Calculated properties

| Formula | Space group | Case | Theory | Remark | Result | experimental value |
|---|---|---|---|---|---|---|
| CuCNS | P63mc | under biaxial strain of +1% in the (10-10) plane | HSE | - | calculated energy gap 3.23 eV | unstrained CuCNS (P63mc): band gap 3.6 eV |
| Al4IrCaSi2 | P4/mmm | - | r2SCAN-L | - | electronic DOS in a window of about ±0.2 eV centered on the Fermi energy 0.193 states/eV per atom | - |
| TlNaTeBr4Cl2 | C2 | on the lattice of KNaTeBr4Cl2 | HSE12 | - | lowest ω_opt(Γ) (< 0 if imaginary) 16.58 cm⁻¹ | - |
| cesium tetrafluoroaluminate | P4/mmm | at the lattice parameters of RbAlF4 | HSE | - | lowest ω_opt(Γ) (< 0 if imaginary) 95.92 cm⁻¹ | - |
| LiBiTe2 | R-3m | - | LDA | - | directional harmonic mean hole mass ⟨1/m_h*⟩⁻¹ 0.591 m_e; G_VRH 22.33 GPa; Hill-averaged Young's modulus 55.90 GPa; stiffness matrix element C11 71.39 GPa; stiffness matrix element C12 21.68 GPa | - |
| TlLiCs2Cl6 | Fm-3m | - | GGA-PBEsol | - | lowest ω_opt(Γ) (< 0 if imaginary) 39.61 cm⁻¹; direction-averaged optical dielectric constant 3.545; mean long-wavelength refractive index 1.883; Δn (n_e − n_o) 0.000 | - |
| ordered BaS0.25Se0.75 | Pmmm | - | DD-r2SCANH | - | calculated smallest direct gap 3.601 eV | - |
| AlCuPt2Co2 | P4mm | - | OFR2 | - | electronic DOS in a window of about ±0.2 eV centered on the Fermi energy 0.717 states/eV per atom; spin polarisation in the vicinity of the Fermi level -40.01 %; maximum site-projected spin moment 1.949 μB | - |
| Ti2TaHfN4 | I4/mmm | - | GGA-PBEsol | - | stiffness matrix element C33 693.7 GPa; stiffness matrix element C44 132.3 GPa; Poisson's ratio ν_H in the Hill approximation 0.255; longitudinal sound velocity v_l (polycrystalline) 7.269 km s⁻¹; transverse elastic wave velocity in the polycrystal 4.171 km s⁻¹; Debye characteristic temperature from elastic data 636.3 K | - |
| ZnNiGe | Pmmm | - | SevenNet-0 (machine-learned potential) | - | volume 15.2 Å^3/atom | - |
| stannite ZnAg2GeS4 | - | - | MACE-MPA-0 (machine-learned potential) | - | volume 22.2 Å^3/atom | - |
| ordered Sn0.5Si0.125Ge0.375 | Cm | uniaxially strained by +0.5% along [001] | r²SCAN | - | volume 28.4 Å^3/atom | - |
| CdPb4S3Se2 | I4mm | - | SevenNet-0 (machine-learned potential) | - | volume 27.3 Å^3/atom | - |
| Ag2YMg | Fm-3m | - | PET-OMAD-S (machine-learned potential) | - | G_VRH 21.64 GPa; Hill-averaged Young's modulus 58.82 GPa; stiffness matrix element C11 91.71 GPa; stiffness matrix element C12 58.63 GPa; stiffness matrix element C44 25.90 GPa; Poisson's ratio ν_H in the Hill approximation 0.359 | - |
| ZnRuTi2 | P4/mmm | uniaxially strained by -2% along [001] | r²SCAN | - | unit-cell parameter a 3.107 Å; unit-cell parameter c 6.094 Å; ρ 7.401 g/cc; mean nearest-neighbor separation 2.663 Å; shortest Zn–neighbor distance in the first coordination shell 2.695 Å; maximum first-shell Zn–neighbour separation r_max 2.695 Å | - |
| rhombohedral bismuth telluride | R-3m | 3 GPa | r2SCAN+D3(BJ) | without LO-TO splitting | highest-frequency Γ mode without LO–TO splitting 152 cm⁻¹ | Bi2Te3 (rhombohedral, R-3m) at ambient pressure: highest zone-centre phonon 133 cm⁻¹ (300 K, Raman) |